According to HSE06, AlInZnS4 [I-4, #82] has a calculated least direct gap of 3.34 eV and a calculated band gap with spin-orbit coupling of 3.31 eV.
At the HSE06 level, Ga3WN20O56 [P1, #1] shows a calculated least direct gap of 1.79 eV.
At the r2SCAN level, magnesium molybdate (MgMoO4) [P-1, #2] shows a calculated least direct gap of 3.05 eV. When MgMoO4 (C2/m) is measured, the band gap is 4.97 eV (single crystal, optical absorption edge).
At the HSE06 level, Li13P4N10Br3 [Fm-3m, #225] shows a calculated least direct gap of 4.89 eV, a calculated band gap with spin-orbit coupling of 4.78 eV, a density of 2.89 g/cm³ and an energy above competing phases of -4 meV/atom.
According to r2SCAN+U, VZrO4 [I41/a, #88] has a calculated least direct gap of 0.64 eV.
According to HSE06, Bi16TiO19(SO3)7 [P1] has a calculated least direct gap of 3.61 eV, a calculated band gap with spin-orbit coupling of 2.99 eV, a density of 7.36 g/cm³ and an energy above competing phases of 76 meV/atom.
At the HSE06 level, YLaSe3 [Cmcm, #63] shows a calculated least direct gap of 1.68 eV.
According to HSE06, In2SbAs [P-4m2] has a calculated least direct gap of 0.12 eV and a calculated band gap with spin-orbit coupling of 0.00 eV. As measured, InAs0.50Sb0.50 (alloy, zinc blende, F-43m) has a band gap of 0.11 eV (film, 5 K, magneto-infrared transmission).
At the HSE06 level, Ga5CuSe8 [P-42m, #111] shows a calculated least direct gap of 1.62 eV.
At the HSE06 level, OsSi7O16 [P1, #1] shows a calculated least direct gap of 2.41 eV.
At the HSE06 level, PbAgBr3 [Cmcm, #63] shows a calculated least direct gap of 2.95 eV.
At the HSE06+D3 level, TaCsSBr4 [C2, #5] shows a calculated least direct gap of 3.21 eV, a calculated band gap with spin-orbit coupling of 2.97 eV, a density of 5.07 g/cm³ and an energy above competing phases of 44 meV/atom.
According to HSE06, ZrCu2Cl6 [P1, #1] has a calculated least direct gap of 2.98 eV.
At the HSE06 level, Zn5Rb2As4 [Cmcm, #63] shows a calculated least direct gap of 1.34 eV.
According to HSE06, ordered ZnTe0.5S0.5 [I-42d, #122] has a calculated least direct gap of 2.51 eV and a calculated band gap with spin-orbit coupling of 2.37 eV. Measurements on ZnTe0.5S0.5 (alloy) find a band gap of 2.36 eV.
At the HSE06 level, ordered Ta0.5Nb0.5O2 [I41, #80] shows a calculated least direct gap of 1.50 eV and a calculated band gap with spin-orbit coupling of 1.20 eV.
According to HSE06, GaTmTe2 [R-3m, #166] (remark: 4f levels left out) has a calculated least direct gap of 1.35 eV.
At the HSE06 level, orthorhombic SiSe2 [Ibam] shows a calculated least direct gap of 2.67 eV and a calculated band gap with spin-orbit coupling of 2.43 eV. Experiment gives SiSe2 (phase not stated) a band gap of 2.4 eV.
According to HSE06, BaAs2O6 [C2/c, #15] has a calculated least direct gap of 4.97 eV and a calculated band gap with spin-orbit coupling of 4.97 eV.
At the HSE06 level, InMgAgTe3 [C2221, #20] shows a calculated least direct gap of 1.64 eV and a calculated band gap with spin-orbit coupling of 1.38 eV.
According to r2SCAN+U+rVV10, WMn3O6 [R-3, #148] has a calculated least direct gap of 2.11 eV.
According to HSE06, MgK4Cl6 [R-3c, #167] has a calculated least direct gap of 6.53 eV.
According to HSE06, Ti3MgLa2Ca2O12 [P1, #1] has a calculated least direct gap of 3.97 eV, a calculated band gap with spin-orbit coupling of 3.95 eV, a density of 5.10 g/cm³ and an energy above competing phases of 14 meV/atom.
At the HSE06 level, Ag2BeSiTe4 [I-4] shows a calculated least direct gap of 1.83 eV and a calculated band gap with spin-orbit coupling of 1.50 eV.